| Compound | Symmetry | Case | Functional | Remark | Result | experiment |
|---|---|---|---|---|---|---|
| H-phase Ti2CS | - | - | r²SCAN | - | electronic DOS in a window of about ±0.2 eV centered on the Fermi energy 0.257 states/eV per atom | - |
| tetragonal WSiAs | P4/nmm, no. 129 | - | PBE | - | electronic DOS in a window of about ±0.2 eV centered on the Fermi energy 0.523 states/eV per atom; GH 80.38 GPa; polycrystalline Young's modulus (Hill) 208.2 GPa; elastic stiffness constant C11 228.3 GPa; elastic stiffness constant C12 148.6 GPa; elastic stiffness constant C13 123.1 GPa | - |
| Heusler ZrCu2Al | Fm-3m | - | r²SCAN | - | electronic DOS in a window of about ±0.2 eV centered on the Fermi energy 0.291 states/eV per atom; mean carrier speed at the Fermi energy 7.691 10⁵ m/s | - |
| beta-tin Si | - | - | PW91 | - | electronic DOS in a window of about ±0.2 eV centered on the Fermi energy 0.358 states/eV per atom; mean carrier speed at the Fermi energy 12.71 10⁵ m/s; Drude ħω_p (rms average over x, y and z) 10.43 eV; ab-plane unscreened plasma frequency 10.34 eV; unscreened plasma frequency along c 10.62 eV; ρ × λ (directional average) 6.378 10⁻¹⁶ Ω m² | - |
| cubic ReO3 | Pm-3m | -1.5% uniaxial strain along [110] | PBE | doubtful | electronic DOS in a window of about ±0.2 eV centered on the Fermi energy 0.217 states/eV per atom | - |
| Cr3Ga | Pm-3n | - | LDA | - | electronic DOS in a window of about ±0.2 eV centered on the Fermi energy 0.655 states/eV per atom | - |
| B1 HfC | - | - | WC | - | electronic DOS in a window of about ±0.2 eV centered on the Fermi energy 0.143 states/eV per atom | - |
| α-Zr | - | - | PBEsol | - | electronic DOS in a window of about ±0.2 eV centered on the Fermi energy 1.014 states/eV per atom; Drude ħω_p (rms average over x, y and z) 4.151 eV; ab-plane unscreened plasma frequency 3.965 eV; unscreened plasma frequency along c 4.500 eV; ρ × λ (directional average) 12.44 10⁻¹⁶ Ω m²; ρλ perpendicular to the c-axis 14.87 10⁻¹⁶ Ω m² | - |
| hexagonal NiS | - | - | r²SCAN | - | electronic DOS in a window of about ±0.2 eV centered on the Fermi energy 0.626 states/eV per atom; GH 16.28 GPa; polycrystalline Young's modulus (Hill) 47.09 GPa; elastic stiffness constant C11 189.0 GPa; elastic stiffness constant C12 150.1 GPa; elastic stiffness constant C13 104.0 GPa | - |
| tetragonal lanthanum nickel silicide LaNi2Si2 | I4/mmm, no. 139 | - | r²SCAN | - | electronic DOS in a window of about ±0.2 eV centered on the Fermi energy 0.723 states/eV per atom; Drude ħω_p (rms average over x, y and z) 4.626 eV; ab-plane unscreened plasma frequency 4.342 eV; unscreened plasma frequency along c 5.148 eV; ρ × λ (directional average) 11.88 10⁻¹⁶ Ω m²; ρλ perpendicular to the c-axis 12.54 10⁻¹⁶ Ω m² | - |
| trigonal palladium gold gallium antimonide PdAuGaSb | P3m1, no. 156 | on the lattice of PdAuSnSb | r²SCAN | - | electronic DOS in a window of about ±0.2 eV centered on the Fermi energy 0.440 states/eV per atom; mean carrier speed at the Fermi energy 7.152 10⁵ m/s | - |
| rhombohedral intermetallic Li3Al2 | R-3m, no. 166 | - | revPBE | - | electronic DOS in a window of about ±0.2 eV centered on the Fermi energy 0.195 states/eV per atom | - |
| NbWSi4 | P4/mmm | - | PBEsol | - | electronic DOS in a window of about ±0.2 eV centered on the Fermi energy 0.238 states/eV per atom; GH 169.7 GPa; polycrystalline Young's modulus (Hill) 399.8 GPa; elastic stiffness constant C11 340.0 GPa; elastic stiffness constant C12 147.2 GPa; elastic stiffness constant C13 105.0 GPa | - |
| hcp Mg | P63/mmc | - | PBEsol | doubtful | electronic DOS in a window of about ±0.2 eV centered on the Fermi energy 0.377 states/eV per atom | - |
| rock-salt TaC | Fm-3m, no. 225 | - | AM05 | - | electronic DOS in a window of about ±0.2 eV centered on the Fermi energy 0.306 states/eV per atom; mean carrier speed at the Fermi energy 9.860 10⁵ m/s; Drude ħω_p (rms average over x, y and z) 8.317 eV; ρ × λ (directional average) 6.946 10⁻¹⁶ Ω m² | plasma energy = 7.9 eV (fit to optical phase data) |
| Pt2Si | I4/mmm | - | PBE | - | electronic DOS in a window of about ±0.2 eV centered on the Fermi energy 0.248 states/eV per atom; mean carrier speed at the Fermi energy 10.52 10⁵ m/s | - |
| Mo3Ni | Pm-3m | - | SCAN | - | electronic DOS in a window of about ±0.2 eV centered on the Fermi energy 0.766 states/eV per atom; mean carrier speed at the Fermi energy 5.448 10⁵ m/s | - |
| tetragonal intermetallic PtAl | I4_1/amd, no. 141 | on the lattice of PtCu | PBEsol | - | electronic DOS in a window of about ±0.2 eV centered on the Fermi energy 0.237 states/eV per atom; mean carrier speed at the Fermi energy 8.818 10⁵ m/s; Drude ħω_p (rms average over x, y and z) 6.278 eV; ab-plane unscreened plasma frequency 6.587 eV; unscreened plasma frequency along c 5.609 eV; ρ × λ (directional average) 12.10 10⁻¹⁶ Ω m² | - |
| tetragonal Sb2AlP3 | I-4m2, no. 119 | - | PBE+D3(BJ) | - | electronic DOS in a window of about ±0.2 eV centered on the Fermi energy 0.253 states/eV per atom | - |
| cubic intermetallic RuCu2Al | Fm-3m, no. 225 | - | r²SCAN | - | electronic DOS in a window of about ±0.2 eV centered on the Fermi energy 0.592 states/eV per atom; mean carrier speed at the Fermi energy 3.960 10⁵ m/s; Drude ħω_p (rms average over x, y and z) 4.896 eV; ρ × λ (directional average) 9.773 10⁻¹⁶ Ω m² | - |
| hcp Cd | - | -1.5% biaxial strain in the (10-10) plane | PBE | doubtful | electronic DOS in a window of about ±0.2 eV centered on the Fermi energy 0.268 states/eV per atom; E_strained − E_unstrained 3.212 meV per atom | - |
| B2 LiMg | Pm-3m | - | PBEsol | - | electronic DOS in a window of about ±0.2 eV centered on the Fermi energy 0.414 states/eV per atom; mean carrier speed at the Fermi energy 9.164 10⁵ m/s; GH 17.40 GPa; polycrystalline Young's modulus (Hill) 42.83 GPa; elastic stiffness constant C11 36.98 GPa; elastic stiffness constant C12 21.28 GPa | - |
| TiTaCu2 | Pmmm | - | WC | - | electronic DOS in a window of about ±0.2 eV centered on the Fermi energy 0.934 states/eV per atom; mean carrier speed at the Fermi energy 4.016 10⁵ m/s | - |
| hexagonal NiSe | P63/mmc | - | r²SCAN | - | electronic DOS in a window of about ±0.2 eV centered on the Fermi energy 0.628 states/eV per atom; mean carrier speed at the Fermi energy 4.051 10⁵ m/s; GH 25.83 GPa; polycrystalline Young's modulus (Hill) 72.52 GPa; elastic stiffness constant C11 173.1 GPa; elastic stiffness constant C12 124.0 GPa | - |